Cu1 Gd1 O2 [P63/mmc] ((0001) biaxial strain, ε_∥ = -3%, ε_⊥ = 0) was studied in DFT (PBEsol) (remark: doubtful), where its strain energy equals 23.42 meV atom⁻¹.
Within DFT (PBEsol), In1 Ni2 Sn1 [P4/mmm] is found to have a Debye temperature from elastic wave velocities of 255.1 K.
RuO2 [P42/mnm] (+1.5% uniaxial strain along [100]) was studied in DFT (r2SCAN), where its density of electronic states g(E) within roughly 0.2 eV on either side of the Fermi level equals 0.510 states/eV per atom, its direction-averaged Drude plasma frequency equals 3.448 eV, its orientation-averaged ρλ product equals 13.67 10⁻¹⁶ Ω m², its strain energy equals 0.732 meV atom⁻¹ and its longitudinal stress in uniaxial tension (+) or compression (−) equals 1.552 GPa. In the lab, unstrained RuO2 (P42/mnm) shows a plasma energy of 5.22 eV (Drude term of Drude-Lorentz fit, bulk).
BeSiAs2 [Pna21] was studied in DFT (r2SCAN) (remark: without LO-TO splitting), where its highest phonon wavenumber at q = 0 (without LO–TO splitting) equals 534 cm^-1.
Hg2 S3 Zn1 [Cc] was studied in DFT (r2SCAN) (remark: without LO-TO splitting), where its highest phonon wavenumber at q = 0 (without LO–TO splitting) equals 308 cm^-1.
ilmenite-type LN [R-3] was studied in DFT (PBEsol), where its volume equals 11.0 Å^3/atom. As measured, it has a volume of 11.26 Å³/atom (diffraction).
Sr2YAgSe4 [P2/m] (at 2 GPa) was studied in evGW0@r²SCAN, where its calculated band-gap energy equals 1.97 eV.
Within HLE17, CsSnP [R3m] is found to have an average electron effective mass of 0.20 mₑ.
Ag1 Co1 Ni2 [R-3m] was studied in EAM (force field), where its bulk modulus equals 128 GPa.
cadmium cyanamide (CdCN2) [I-42d] (fixed ZnCN2 cell) was studied in DFT (r2SCAN) (remark: doubtful: a control may not isolate what it is meant to, or may not be quite as described), where its average high-frequency dielectric constant equals 4.005.
Within HISS, Ba2 Pb1 Si1 Zn2 [Amm2] is found to have a calculated band-gap energy of 0.00 eV.
B2 Ga1 In3 Sb6 [P3m1] was studied in PET-OMat-S+D3(BJ) (machine-learned potential), where its modulus of rigidity (Hill average) equals 18.99 GPa, its E_VRH equals 50.59 GPa, its elastic constant C11 equals 69.94 GPa, its elastic constant C12 equals 29.36 GPa, its elastic constant C13 equals 39.22 GPa and its elastic constant C33 equals 111.5 GPa.
Within DFT (r2SCAN), Cu1 F6 Ge1 [P-1] (-1.5% (001) biaxial strain) (remark: without LO-TO splitting) is found to have a highest phonon wavenumber at q = 0 (without LO–TO splitting) of 658 cm^-1.
Mg6 S1 Se5 [P-62m] was studied in DFT (PBEsol), where its average electron effective mass equals 0.25 mₑ.
Within optB86b-vdW, Fe1 Sb1 V1 [P63/mmc] (+3% strain along the [1-100] axis, no transverse cell relaxation) is found to have a density of electronic states g(E) within roughly 0.2 eV on either side of the Fermi level of 1.431 states/eV per atom.
Within DFT (r2SCAN), Ca2 P4 Sr1 Zn2 [C2/m] is found to have a ΔE_f of -0.99 eV atom⁻¹.